First-principles data

At the PBE0 level, hexagonal B5GaN6 (P-62m) shows a calculated E_gap of 5.9 eV.

At the rev-vdW-DF2 level, cubic CHf4N3 (Pm-3m) shows a calculated E_gap of 0.0 eV.

At the MACE-MPA-0 (machine-learned potential) level, hexagonal Ba6GeN2Te (P-6m2) shows a lowest q = 0 optical phonon frequency ν_opt (minus sign if imaginary) of -43.98 1/cm.

According to DFT-PBE, MgCl2 (P42/mnm) (+2% biaxial strain in the (001) plane) has a unit-cell parameter a of 6.134 Å, a lattice constant c of 3.680 Å, a mass density of 2.284 g/cm³, a mean nearest-neighbour (NN) spacing of 2.490 Å, a shortest bond length from Cl to its first coordination sphere of 2.490 Å and a longest Cl–X distance (X = first-shell neighbor) of 2.660 Å. Experiment gives unstrained MgCl2 (rhombohedral, R-3m) a density of 2.32 g/cm³.

According to DFT-r2SCAN, a two-dimensional structure of BiGeScTe4 (remark: without LO-TO splitting) has a maximum zone-center phonon frequency (no LO-TO splitting) of 232 1/cm.

At the DFT-r2SCAN level, orthorhombic lead zirconium titanium oxide (Pb3ZrTi2O9) (Pmm2) ((010) in-plane biaxial strain of +3%) shows a volume of 14 Å³/atom.

At the PET-OMat-S (machine-learned potential) level, orthorhombic vanadium niobium sulfide (VNbS4) (Cmmm) (under an applied pressure of 2 GPa) shows a volume of 19 Å³/atom.

At the PBEsol+D3 level, wurtzite AsGa ((0001) in-plane biaxial strain of +3%) shows a lowest q = 0 optical phonon frequency ν_opt (minus sign if imaginary) of 50.70 1/cm.

According to WC, a sheet of InGaSe2 (+4.8% biaxial strain in its plane) has a total energy per atom referenced to zero strain of 33.08 meV per atom and an avg. in-plane σ_2D (tension > 0) of 2.984 N/m.

At the PET-OMAD-S (machine-learned potential) level, tetragonal lead hafnium tin oxide (Pb2HfSnO6) (P4mm) ((001) in-plane biaxial strain of -1%) shows a total energy per atom referenced to zero strain of 2.194 meV per atom and a mean biaxial stress (tension positive) of -2.529 GPa.

At the LDA+SOC level, hexagonal manganese antimonide (MnSb) (P6_3/mmc) shows a net magnetization of 1.3 μB/atom. Experimentally, MnSb (P63/mmc) has a saturation moment per atom of 1.75 μB.

At the DFT-PBEsol level, a two-dimensional structure of Ga3In3S2Se4 shows a unit-cell parameter a of 3.801 Å, a lattice constant b of 19.81 Å, a mean nearest-neighbour (NN) spacing of 2.471 Å and a separation of the outermost nuclei along the surface normal of 5.139 Å.

According to HSEsol, monoclinic hafnium titanium tin sulfide (HfTiSn2S8) (C2/m) has a calculated E_gap of 0.9 eV.

At the DFT-PBEsol level, orthorhombic strontium zirconium oxide (SrZrO3) (Imma) shows a unit-cell parameter a of 5.791 Å, a lattice constant b of 8.129 Å, a lattice constant c of 5.810 Å, a mass density of 5.509 g/cm³, a mean nearest-neighbour (NN) spacing of 2.166 Å and a shortest bond length from Zr to its first coordination sphere of 2.087 Å. In the lab, SrZrO3 (Pnma) shows a density of 5.48 g/cm³.

According to PET-OMAD-S (machine-learned potential), orthorhombic BiNaSTe (Pmm2) (remark: without LO-TO splitting) has a maximum zone-center phonon frequency (no LO-TO splitting) of 280 1/cm.

At the SevenNet-l3i5 (machine-learned potential) level, orthorhombic Ru-Co compound RuCo7 (Amm2) (under uniaxial strain of -1% in the [010] direction) shows a total energy per atom referenced to zero strain of 1.019 meV per atom and a uniaxial stress σ (positive in tension) of -2.878 GPa.

According to DFT-PBEsol, orthorhombic C3Si2Ti (Cmc2_1) (remark: without LO-TO splitting) has a maximum zone-center phonon frequency (no LO-TO splitting) of 822 1/cm.

According to DFT-r2SCAN, hexagonal molybdenum platinum sulfide (MoPtS4) (P-6m2) (remark: doubtful: it includes the strain energy of another functional's geometry) has a formation energy from the elements of -0.4 eV/atom.

According to DFT-PBEsol, TaVS5 (I4mm) has an average DOS within approximately ±0.2 eV of the Fermi level of 0.599 states/eV per atom.

According to DFT-PBEsol, orthorhombic GeO8SiSn2 (Cmmm) ((010) in-plane biaxial strain of -1.5%) (remark: without LO-TO splitting) has a maximum zone-center phonon frequency (no LO-TO splitting) of 837 1/cm.

At the DFT-r2SCAN level, tetragonal Fe-Pt-Ni compound Fe3Pt2Ni3 (P4mm) (remark: doubtful: it includes the strain energy of another functional's geometry) shows a formation energy from the elements of -0.2 eV/atom.

At the PET-OMat-S (machine-learned potential) level, Mn2PdZn (P4/mmm) (remark: not the ground state) shows a lowest q = 0 optical phonon frequency ν_opt (minus sign if imaginary) of 133.2 1/cm.

According to DFT-PBE, tetragonal AgBrClLi (P4/mmm) ((100) biaxial strain, ε_∥ = +2.4%, ε_⊥ = 0) has a mean nearest-neighbour (NN) spacing of 2.831 Å, a shortest bond length from Li to its first coordination sphere of 2.831 Å and a longest Li–X distance (X = first-shell neighbor) of 2.870 Å.

According to rev-vdW-DF2, hexagonal tungsten tin selenide (WSnSe4) (P-6m2) ((0001) in-plane biaxial strain of +2.4%) has a volume of 24 Å³/atom.

According to MACE-MPA-0 (machine-learned potential), tetragonal indium aluminum phosphide (In2AlP3) (I-4m2) (at the lattice parameters of In2AlAs3) has a c44 of 39.12 GPa, a Voigt-Reuss-Hill Poisson ratio ν_VRH of 0.224, a longitudinal sound velocity v_l (polycrystalline) of 4.976 km/s, an aggregate shear-wave velocity V_S of 2.967 km/s and a Debye temperature Θ_D from the average sound velocity of 324.3 K.

According to SevenNet-l3i5 (machine-learned potential), K4RuIrO6 (C2) has a bulk elastic modulus of 94 GPa.

According to DFT-PBEsol, hexagonal scandium nickel telluride (Sc6NiTe2) (P-62m) has a volume of 21 Å³/atom.

According to DFT-PBE, B2 AuMg has a bulk elastic modulus of 83 GPa.

At the BLYP level, tetragonal Co-Ni-Al compound CoNiAl2 (P4/mmm) shows an average DOS within approximately ±0.2 eV of the Fermi level of 0.510 states/eV per atom, a mean magnitude of the group velocity on the Fermi surface of 4.512 10⁵ m/s, a spin polarization ratio near the Fermi energy of 13.43 % and a highest spin moment of any atom of 0.447 Bohr magnetons.

At the DFT-PBE level, hexagonal titanium selenide (TiSe) (P6_3/mmc) shows a volume of 17 Å³/atom. In the lab, it shows a volume of 17.06 Å³/atom (diffraction).

According to PET-OMat-S (machine-learned potential), orthorhombic In2STe (Ima2) has a volume of 31 Å³/atom.

At the HSE06@PBE level, cubic perovskite CdCsF3 (Pm-3m) ((111) in-plane biaxial strain of +1%) shows a calculated E_gap of 5.2 eV.